Calculated properties

Compound & Symmetry & System & Functional & Remark & Result & lab value \\
\hline
TiV$_2$TaC$_4$ & R3m & - & r2SCAN & - & cell volume per atom 10 Å³ per atom & - \\
NiCuIn$_4$ & P4/mmm & - & HSE12s+SOC & - & computed bandgap 0.0 eV & - \\
CaAuLi & Imm2 & under 1.5 GPa & PET-OMat-S (machine-learned potential) & without LO-TO splitting & highest Γ-point phonon frequency 377 cm-1 & - \\
TlInS$_2$ & R3m & - & TPSSh & - & computed minimum direct energy gap 1.876 eV & TlInS2 (layered, C2/c): smallest direct gap 2.58 eV (10 K, absorption and reflection spectroscopy) \\
TiNb2Sn & P42/mmc & - & HSE06 & - & cell volume per atom 18 Å³ per atom & - \\
ordered PdIn$_{0.5}$Ga$_{0.5}$ & Fm$\bar{3}$m & - & SevenNet-0 (machine-learned potential) & - & cell volume per atom 17 Å³ per atom & - \\
ZrTiMoN3 & P312 & - & HSE06 & - & cell volume per atom 10 Å³ per atom & - \\
Al$_3$SeS & P2/m & - & r2SCAN & - & formation energy from the elements -0.4 eV/atom & - \\
PtPdSi$_4$ & P4/mmm & under 10 GPa & HSE06 & - & lowest Γ-point phonon frequency excluding acoustic modes (imaginary reported as negative) 77.16 cm-1 & - \\
LaPdAgGa$_2$ & I$\bar{4}$m2 & - & SevenNet-l3i5 (machine-learned potential) & - & lowest Γ-point phonon frequency excluding acoustic modes (imaginary reported as negative) 59.17 cm-1 & - \\
Co$_3$IrGe$_4$ & Pm & - & PET-OMat-S (machine-learned potential) & doubtful: it relaxed to a cell whose proportions differ from the given one's by over 8% & G$_{Hill}$ 53.84 GPa; VRH Young's modulus 144.7 GPa; largest normal-mode wavenumber at the simulation cell's Brillouin-zone center 284.4 cm-1; energy of mixing ΔE$_{mix}$ (reference states: CoGe and IrGe, both in space group Pnma) 5.250 meV per atom; polycrystalline Poisson's ratio ν (Hill average) 0.344; longitudinal sound velocity v$_l$ (polycrystalline) 4.817 km s⁻¹ & - \\
CaLaIrIn & Amm2 & - & HSE06 & - & shear sound speed (polycrystalline) 1.846 km s⁻¹; elastic Debye temperature θ$_D$ 204.5 K & - \\
In2AlGaSe6 & P1 & - & PBEsol+D3(BJ) & doubtful: it includes the strain energy of another functional's geometry & formation energy from the elements -0.5 eV/atom & - \\
Hf2ZrS4Te2 & P3m1 & - & HSE06+D3(BJ) & - & formation energy from the elements -1.6 eV/atom & - \\
Ag$_5$Cu & Pmmm & - & LDA & without LO-TO splitting & highest Γ-point phonon frequency 210 cm-1 & - \\
WMo$_2$Al & P4$_2$/mmc & - & PBEsol & - & formation energy from the elements -0.2 eV/atom & - \\